Calculated properties

## WC (P63/mmc), at 10 GPa
DFT-PBE results
volume: 10.3 A^3/atom
experiment: WC (P-6m2) at ambient pressure: volume = 10.38 Å³/atom (diffraction)

## Al2GaP3 (Cc), +1.5% biaxial strain in the (001) plane
PET-MAD-S 1.6 (machine-learned potential) results
volume: 20.9 A^3/atom

## ordered Ga0.5Al0.5As0.5Sb0.5 (Pmm2)
SevenNet-0 (machine-learned potential) results
volume: 26.7 A^3/atom

## VSi5C6 (P-4m2), +2.25% uniaxial strain along [001]
PET-OMAD-S (machine-learned potential) results
volume: 10.6 A^3/atom

## ordered KIn1.5Ga1.5 (R3m)
PET-MAD-S 1.6 (machine-learned potential) results
volume: 27.5 A^3/atom

## PbCdSe2 (P3m1)
DFT-PBEsol results
volume: 32.6 A^3/atom

## D023 Pd3Tl, +1.5% biaxial strain in the (110) plane
DFT-PBEsol results
volume: 16.3 A^3/atom

## L12 La3In (Pm-3m), +2% biaxial strain in the (110) plane
DFT-PBE results
volume: 33.6 A^3/atom
experiment: unstrained La3In (Pm-3m): volume = 32.88 Å³/atom (diffraction)

## SnTiO2Se (Pmm2)
SevenNet-0 (machine-learned potential) results
volume: 18.0 A^3/atom

## ordered Cd0.5Hg0.5Se (P-4m2)
PW91 results
volume: 30.3 A^3/atom

## Mn3Sn (P63/mmc), spins ferromagnetic
revTPSS results
volume: 13.3 A^3/atom

## Pd2Co3 (I4/mmm)
EAM (force field) results
volume: 12.7 A^3/atom

## AlVAs2Br2 (I-4m2), +3% biaxial strain in the (001) plane
MACE-MPA-0 (machine-learned potential) results
volume: 24.1 A^3/atom

## ordered Hf0.5Ti0.5S2 (I-4m2), +1% biaxial strain in the (100) plane
DFT-PBE results
volume: 22.6 A^3/atom

## AgNO2 (Imm2)
PBE+D3(BJ) results
volume: 14.0 A^3/atom
experiment: volume = 14.10 Å³/atom (diffraction)

## PtNi3Pb4 (R3m)
MACE-MPA-0 (machine-learned potential) results
volume: 19.9 A^3/atom

## NbSeTe (P-3m1)
DFT (LDA) results
volume: 23.1 A^3/atom

## CuMn4AlSe8 (F-43m)
PET-OMat-S (machine-learned potential) results
volume: 21.4 A^3/atom

## orthorhombic tridymite (SiO2) (C2221), -2.4% biaxial strain in the (001) plane
DFT-PBE results
volume: 15.0 A^3/atom
experiment: unstrained SiO2 (C2221): volume = 15.08 Å³/atom (diffraction)

## Rb2CdHfSe4 (P-6m2), +0.75% biaxial strain in the (0001) plane
PET-OMAD-S (machine-learned potential) results
volume: 33.3 A^3/atom

## ordered CdSe0.4Te0.6 (I-4m2)
Stillinger-Weber (force field) results
volume: 31.4 A^3/atom

## In2Si2O7 (C2/m), +0.75% biaxial strain in the (100) plane
DFT-PBE results
volume: 12.5 A^3/atom
experiment: unstrained In2Si2O7 (C2/m): volume = 11.89 Å³/atom (300 K, diffraction)

## In2O3 (R3m)
RPBE+D3 results
volume: 14.1 A^3/atom
experiment: In2O3 (R-3c): volume = 12.61 Å³/atom (diffraction)

## AsBN2 (R3m)
r2SCAN+rVV10 results
volume: 12.2 A^3/atom